Calculated properties

güggenite (MgCu<sub>2</sub>O<sub>3</sub>), (010) face, 4.8 Å thick film by PET-OMat-S (machine-learned potential) => E<sub>surf</sub> 1.36 J m⁻²
In2Ga3AlSb6 (Pm) by SevenNet-0 (machine-learned potential) => formation energy -0.13 eV/atom
Ga<sub>2</sub>PSb (P3m1, no. 156), neutral Ga-on-P antisite (GaP), calculated in a cell of 36 atoms by PBE => mean outward NN displacement Δr around the defect -0.007 Å, largest displacement of a host atom 0.045 Å
ZnTe (F-43m), (110) surface, 4.4 Å film by PBEsol (remark: doubtful: it includes the strain energy of another functional's geometry) => E<sub>surf</sub> 0.36 J m⁻² [measured: surface energy = 0.56 J/m² ((110) face, fracture energy, fracture experiments)]
Mn<sub>3</sub>Ge (Pm-3m, no. 221), Si substituting for Ge (SiGe), 25% Si doping by PBEsol => mean density of states in a window of roughly ±0.4 eV centred on E<sub>F</sub> 1.081 states/eV per atom, DOS spin polarization near E<sub>F</sub> 48.18 %, total spin magnetic moment of the cell 19.91 μB, highest spin magnetic moment among all atomic sites 1.659 μB
Janus SnSSe, freestanding sheet, 5 monolayers by PBE+D3(BJ) => cleavage energy 0.38 J m⁻²
CdZnSe<sub>2</sub> (P3m1, no. 156), (11-20) face, 4.1 Å thick film by LDA => computed direct band gap 2.505 eV [measured: bulk CdZnSe2 (alloy, F-43m): band gap = 2.1 eV (experimental value quoted from Adachi's 2009 compilation)]
Pt<sub>6</sub>Si<sub>2</sub>Ge (P-6, no. 174) by PBEsol => volume 14.6 Å³ per atom